DFT results

We ran r²SCAN on LaTiGe (P4/nmm, No. 129) and found that its maximum local magnetic moment is 0.89 μB, its magnetisation μ0M is 0.00 T, its absolute value of the spin polarization at EF is 0.0 % and its energy change from FM to the most stable non-FM ordering is -30 meV per magnetic atom.
When TlAuF₄ (P4/mbm, No. 127) (gap: HSE06) is calculated with the Bethe-Salpeter equation (on r²SCAN's bands), the BSE binding energy of the lowest singlet exciton is 2.341 eV, the energy of the first bright exciton relative to the lowest singlet exciton is 1503 meV, the first bright exciton's total oscillator strength is 1.04 per nm³, the oscillator strength of the first bright exciton along its strongest polarization direction is 1.6 per nm³ and the singlet–triplet energy gap ΔEST is 459.5 meV.
We ran r²SCAN+rVV10 on TlI (F4̄3m, No. 216) and found that its V/N is 59.1 Å³ per atom. In the lab, TlI (Pm-3m) shows a volume of 36.99 Å³/atom (diffraction).
When CsCoS₂ (Immm, No. 71) is calculated with r²SCAN, the V/N is 28.8 Å³ per atom.
When TlAlTe₂ (P2₁/c, No. 14) is calculated with HSE06, the calculated bandgap is 1.96 eV.
When VCl2·2H2O (C2/m) is calculated with r²SCAN+rVV10, the maximum local magnetic moment is 2.18 μB, the magnetisation μ0M is 0.00 T and the energy change from FM to the most stable non-FM ordering is -154 meV per magnetic atom.
We ran r²SCAN on TiP (P6₃/mmc, No. 194) and found that its rigidity modulus is 98 GPa and its Young's modulus (Y) is 241 GPa.
We ran PBE on double perovskite Ca₃WO₆ and found that its mass per unit volume is 5.05 g/cm³, its E_hull (compound itself excluded from the hull) is 24 meV/atom and its cohesive energy is 6.10 eV/atom.
We ran r²SCAN on MnBO₃ (C2/c, No. 15) and found that its magnetic moment is 0.00 Bohr magnetons per atom.
We ran HSE06 on NdHO (P6̄2m, No. 189) (remark: 4f levels left out) and found that its calculated bandgap is 4.16 eV.
When Co₂GaAl₄ (Cmcm, No. 63) is calculated with r²SCAN, the V/N is 13.5 Å³ per atom.
When CuZn (I41/amd) is calculated with r²SCAN, the enthalpy of formation is -0.10 eV/atom. In experiments on CuZn (β′, Pm-3m), the formation enthalpy is -23.45 kJ/mol (298 K).
When SiO₂ (I4/mcm, No. 140) is calculated with PBE, the V/N is 14.9 Å³ per atom. Measurements on SiO2 (P3221) find a volume of 12.58 Å³/atom (298 K, diffraction).
When cubic CsLiMoO₄ is calculated with HSE06, the V/N is 21.4 Å³ per atom.
When FeAl3O6 (R-3c) is calculated with r²SCAN+U, the mass per unit volume is 4.32 g/cm³.
We ran HSEsol on K2SnTe5 (I4/mcm) and found that its V/N is 33.9 Å³ per atom.
We ran r²SCAN on Li₄NCl (R3̄m, No. 166) and found that its mass per unit volume is 1.71 g/cm³, its E_hull (compound itself excluded from the hull) is -10 meV/atom and its cohesive energy is 3.07 eV/atom.
We ran r²SCAN+U on Ba₃Mn₂MoO₉ (R3m, No. 160) and found that its magnetic moment is 0.00 Bohr magnetons per atom.
When Sr₄FeO₅ (Pmmm, No. 47) is calculated with r²SCAN+U+rVV10, the mass per unit volume is 5.11 g/cm³ and the E_hull (compound itself excluded from the hull) is 22 meV/atom.
We ran r²SCANh on Ba₃Hf₂GeO₉ (P3̄m1, No. 164) and found that its enthalpy of formation is -3.25 eV/atom.
When spinel TiS₂ is calculated with r²SCAN+rVV10, the V/N is 19.3 Å³ per atom. When TiS2 (C2/m) is measured, the volume is 39.12 Å³/atom (diffraction).
We ran r²SCAN on polarite (Pd₂PbBi) and found that its mass per unit volume is 12.34 g/cm³, its E_hull (compound itself excluded from the hull) is 16 meV/atom, its cohesive energy is 3.60 eV/atom and its DOS at EF is 0.36 per eV per atom.
We ran PBE on MgIrBe (Pnma, No. 62) and found that its mass per unit volume is 9.06 g/cm³, its cohesive energy is 4.55 eV/atom and its DOS at EF is 0.37 per eV per atom.
When SrMn₂O₅ (Cmmm, No. 65) is calculated with r²SCAN+U, the maximum local magnetic moment is 2.47 μB, the magnetisation μ0M is 0.00 T and the energy change from FM to the most stable non-FM ordering is -36 meV per magnetic atom.
When CdAlIrS₄ (Imma, No. 74) is calculated with PBE, the enthalpy of formation is -0.74 eV/atom.
We ran r²SCAN on La2Be2TiO7 (P21) and found that its enthalpy of formation is -3.34 eV/atom.
We ran HSEsol on CsAuCl₂ (P6₃/mmc, No. 194) and found that its enthalpy of formation is -1.21 eV/atom.
We ran r²SCAN on LaMgBeH₇ (P4₁, No. 76) and found that its V/N is 9.1 Å³ per atom.
When LiTiTe₂ (P3̄m1, No. 164) is calculated with r²SCAN (remark: the magnetic order is undecided), the magnetic moment is 0.25 Bohr magnetons per atom.
When PaPd2Sn (Fm-3m) is calculated with r²SCAN, the magnetic moment is 0.18 Bohr magnetons per atom.
When NbI2Br2 (Cm) is calculated with r²SCAN+rVV10, the enthalpy of formation is -0.80 eV/atom.
When B3O4F (Cmc21) is calculated with r²SCAN, the calculated bandgap is 8.44 eV.